| crystal | theory | remark | mean atomic volume [Å³ per atom] | experimental value |
|---|---|---|---|---|
| α-SnS | GGA-PBEsol | doubtful: it relaxed to a cell whose proportions differ from the given one's by over 8% | 23.3 | volume 24.54 Å³/atom (diffraction) |